Simulation summary

formula  symmetry  case  method  remark  result  experiment
strontium indium silicide SrInSi2  P4/mmm, No. 123  under 0.5 GPa  r²SCAN  -  mean density of states in a window of roughly ±0.2 eV centred on E_F 0.404 states/eV per atom  -
AgBi2  P6/mmm  -  GGA-PBEsol  -  formation energy per atom 0.23 eV per atom  -
MgHg2S2Se  P3m1  -  PET-OMAD-S (machine-learned potential)  -  formation energy per atom -0.54 eV per atom  -
iron zirconium silicide Fe2ZrSi2  I4/mmm, No. 139  +2.4% biaxial strain parallel to (001), zero out-of-plane strain  rev-vdW-DF2  -  mean density of states in a window of roughly ±0.2 eV centred on E_F 0.634 states/eV per atom; strain energy per atom 18.77 meV per atom; mean in-plane stress (negative in compression) 8.935 GPa  -
corundum-type Ga2O3  -  under 15 GPa  GGA-PBEsol  -  lattice parameter a 4.919 angstrom; unit-cell parameter c 13.12 angstrom; density ρ 6.792 g/cm3; mean NN distance 1.893 angstrom; mean bond length between the Ga site and its 6 nearest neighbours 1.967 angstrom  Ga2O3 (corundum, R-3c) at ambient pressure: density 6.44 g/cm³ (calculated from unit cell); Ga2O3 (α, corundum, R-3c) at ambient pressure: a = 4.983, c = 13.423 Å
Ru-Cu-Al compound RuCu3Al8  C222, No. 21  +1% isotropic strain within the (010) plane  LDA  doubtful  strain energy per atom 1.499 meV per atom  -
ordered Si0.25Ge0.75  P-4m2, No. 115  +1.2% isotropic strain within the (001) plane  SevenNet-l3i5 (machine-learned potential)  -  strain energy per atom 2.304 meV per atom; mean in-plane stress (negative in compression) 1.332 GPa  -
CoNiCu  I4mm  -  EAM (force field)  -  incompressibility 157 GPa  -
Ga4Al3As6Sb  I-4m2, No. 119  -  GFN1-xTB (tight binding)  -  cell volume per atom 23.6 Å^3/atom  -
ordered Ge0.25Si0.75  P3m1, No. 156  -  r²SCAN  -  cell volume per atom 20.7 Å^3/atom  -
ordered Cd0.5Zn0.5Se0.5Te0.5  P3m1, No. 156  +3% biaxial strain parallel to (10-10), zero out-of-plane strain  HSE  doubtful: it includes the strain energy of another functional's geometry  strain energy per atom 24.20 meV per atom  -
TiIn  R-3m  -  GGA-PBE  -  formation energy per atom 0.00 eV per atom  -
simple cubic Sn  -  -  GGA-PBEsol  -  incompressibility 55 GPa  Sn (white, I41/amd): bulk modulus 55 GPa
zinc-blende SiGe  F-43m  +1.6% biaxial strain in the (110) plane  GFN1-xTB (tight binding)  without LO-TO splitting  maximum zone-center phonon frequency (no LO-TO splitting) 325 1/cm  Si0.5Ge0.5 (diamond-type random alloy, Fd-3m): highest zone-centre phonon 490 cm⁻¹ (film, 300 K, Raman scattering)
indium vanadium carbide InVC2  R3m, No. 160  +4.5% isotropic strain within the (11-20) plane  B3LYP  -  theoretical smallest direct gap 2.048 eV  -
Li-Rh-Pt-Bi compound LiRhPtBi  F-43m, No. 216  -  GGA-PBE  -  cell volume per atom 17.0 Å^3/atom  -
GeSi11  Cm, No. 8  -  GFN1-xTB (tight binding)  -  longitudinal wave velocity of the polycrystalline aggregate 7.686 km/s; polycrystalline shear wave velocity 4.281 km/s; θ_D^el 504.9 K  -
potassium iron fluoride KFeF4  Cmcm, No. 63  -  PBE+U  -  net spin moment 0.00 μB per atom  -
ordered Hg0.5Zn0.5Se0.5Te0.5  R3m, No. 160  lattice parameters set to CdZnSeTe values  LDA  -  min. optical phonon freq. at Γ (imag. as negative) 30.29 1/cm  -
3C-SiC  -  under 5 GPa  GW (G0W0 from PBE)  -  theoretical smallest direct gap 5.634 eV  SiC (3C, F-43m) at ambient pressure: smallest direct gap 6.0 eV (298 K)
niobium zirconium titanium nitride Nb2Zr2TiN5  R-3m, No. 166  -  WC  -  formation energy per atom -1.87 eV per atom  -
ordered Ge0.25Si0.75O2  C2, No. 5  -1.5% isotropic strain within the (001) plane  PET-OMat-S+D3(BJ) (machine-learned potential)  -  strain energy per atom 1.236 meV per atom; mean in-plane stress (negative in compression) -0.948 GPa  -
ruthenium cobalt nickel silicide RuCo2NiSi8  C2/m, No. 12  +1% isotropic strain within the (100) plane  r²SCAN  -  lattice parameter a 12.65 angstrom; cell parameter along the b axis 3.825 angstrom; unit-cell parameter c 6.705 angstrom; density ρ 5.223 g/cm3; mean NN distance 2.312 angstrom; shortest center-to-vertex distance in the Co coordination polyhedron 2.278 angstrom  -
Zr3Si5C8  P-4  -  MS2  -  conduction-band effective mass 0.51 m_0  -